Simulation summary

F$_{5}$Li$_{2}$Mn (space group C2/c), neutral Li self-interstitial, 32-atom cell
functional: DFT-HSE06
largest host-atom relaxation distance: 0.442 Å

CaGa$_{6}$Ir (space group P4/mmm)
functional: DFT-PBEsol
calculated electronic band gap: 0.00 eV

La2FePdO6 (space group R-3), neutral La vacancy, 30-atom cell, from the pure elements
functional: DFT-r2SCAN
remark: not the ground state; doubtful
E$_{form}$: 8.99 eV

NiPtTiZn (space group I$\bar{4}$m2), neutral Pt vacancy, 32-atom cell, from the pure elements
functional: PET-MAD-S 1.6 (machine-learned potential)
E$_{form}$: 3.08 eV

Ga$_{4}$In$_{2}$S$_{3}$Se$_{2}$Te (space group Cm)
functional: optB88-vdW
electron effective mass: 0.24 m_0

BiMgO$_{3}$ (space group R3), Sc incorporated on the Mg sublattice (site 2 of 2), 1 in 8
functional: PET-OMat-S (machine-learned potential)
substitution energy E$_{sub}$: -2.95 eV

Pt$_{9}$SnZn$_{2}$ (space group P4/mmm), neutral Pt vacancy (site 4 of 4), 24-atom cell, from the pure elements
functional: DFT-PBEsol
E$_{form}$: 1.04 eV

MoTa$_{3}$W$_{2}$ (space group P4/mmm), (110) facet, 4.5 Å film
functional: vdW-DF-cx
remark: doubtful: it includes the strain energy of another functional's geometry
surface energy: 3.40 J/m^2

Co$_{2}$Fe$_{3}$Pd (space group P4/mmm), (110) facet, 7.7 Å film
functional: DFT-HSE06
work function: 4.64 eV

Au2Cu (space group P-62m), neutral N interstitial, 27-atom cell, Au-rich
functional: PET-MAD-S 1.6 (machine-learned potential)
E$_{form}$: 2.97 eV

AsIn$_{3}$S$_{3}$ (space group Cm), (010) facet, 8.1 Å film
functional: DFT (LDA)
electron affinity: 4.74 eV

Ag$_{8}$Al$_{3}$ (space group C2/m)
functional: DFT-PBEsol
atomic volume: 16.2 Å^3/atom

VMo3 (space group Fm-3m), (110) surface, 8.7 Å film
functional: DFT-r2SCAN
mean nearest-neighbor separation: 2.616 Å
film thickness (nucleus to nucleus): 6.467 Å
closest atom–atom distance: 2.594 Å

SrHOI (space group P63mc), (11-20) surface, 8.4 Å film
functional: DFT-HSE06
IP: 6.48 eV

AgScZn$_{2}$ (space group F$\bar{4}$3m), (110) facet, 6.8 Å film
functional: DFT-r2SCAN
DOS within ~0.2 eV of E$_{F}$: 0.557 states/eV per atom

Fe$_{2}$GaMnNi$_{4}$ (space group Amm2)
functional: WC
magnetic moment per atom: 1.21 μB/atom

F$_{7}$In$_{3}$Se, Cl incorporated on the F sublattice (site 1 of 3) in a sheet, 1 in 21
functional: HISS
remark: doubtful
electron affinity: 3.62 eV

CrCs$_{2}$F$_{6}$Na (space group Fm$\bar{3}$m), (110) facet, 9.2 Å film
functional: DFT-r2SCAN
magnetic moment per atom: 0.30 μB/atom

C$_{3}$N$_{5}$Ta$_{3}$W$_{5}$ (space group Pm), neutral C vacancy (next to 3 Ta and 2 W), 32-atom cell
functional: TM
DOS within ~0.4 eV of E$_{F}$: 0.397 states/eV per atom

SSe$_{2}$Sr$_{3}$ (space group Immm)
functional: rSCAN
calculated electronic band gap: 2.65 eV

In$_{2}$Se$_{6}$Zn$_{3}$ (space group R3)
functional: PET-OMat-S+D3(BJ) (machine-learned potential)
formation enthalpy: -0.59 eV per atom

F$_{3}$FeIn (space group Pm$\bar{3}$m), Hg incorporated on the In sublattice, 1 in 8
functional: DFT-r2SCAN
remark: doubtful: the cells may be in different spin or electronic states, so their differences needn't come from the stated change
substitution energy E$_{sub}$: -0.75 eV

Th3P4-type As$_{4}$Pa$_{3}$, Sn incorporated on the As sublattice, 1 in 16
functional: DFT-r2SCAN
DOS within ~0.4 eV of E$_{F}$: 1.681 states/eV per atom

Ni5GeAs2 (space group Immm), (001) surface, 11.2 Å film
functional: DFT (LDA)
remark: doubtful: it includes the strain energy of another functional's geometry
surface energy: 1.47 J/m^2

ordered Mg$_{0.5}$Cd$_{0.5}$Te (space group R3m), Ga incorporated on the Mg sublattice (site 1 of 2), 1 in 8
functional: DFT-r2SCAN
remark: doubtful: the moment doesn't fit the electron count, so bands are partly filled on this k-mesh
net spin magnetic moment per cell: 0.556 μB
largest atomic spin magnetic moment: 0.144 μB

GaGeSnY$_{2}$ (space group P2$_{1}$/m), neutral Y vacancy, 30-atom cell
functional: DFT (LDA)
DOS within ~0.4 eV of E$_{F}$: 0.583 states/eV per atom

hafnium(IV) selenide (space group R$\bar{3}$m), isolated sheet, 2 layers
functional: LDA (VWN)
calculated electronic band gap: 0.39 eV
experiment: bulk HfSe2 (P-3m1): band gap 1.1 eV

MoReS3Se (space group P2/m), sheet, 1 layer
functional: HSE06+D3(BJ)
DOS within ~0.2 eV of E$_{F}$: 0.417 states/eV per atom

Ba$_{2}$BiCaO$_{6}$ (space group R$\bar{3}$), (11$\bar{2}$0) facet, 6.1 Å film
functional: r²SCAN+D3(BJ)
DOS within ~0.2 eV of E$_{F}$: 1.194 states/eV per atom

CoGe$_{4}$Ni$_{7}$ (space group Pm), Ag incorporated on the Ni sublattice (site 2 of 7), 1 in 14
functional: DFT-HSE06
substitution energy E$_{sub}$: 1.82 eV

Se$_{2}$Te (space group C2)
functional: DFT-HSE06
calculated electronic band gap: 0.81 eV

MnO$_{8}$Sb$_{2}$Sn (space group Cmmm)
functional: PET-OMat-S (machine-learned potential)
remark: not the ground state
lowest zone-center optical phonon frequency (negative if imaginary): -65.10 1/cm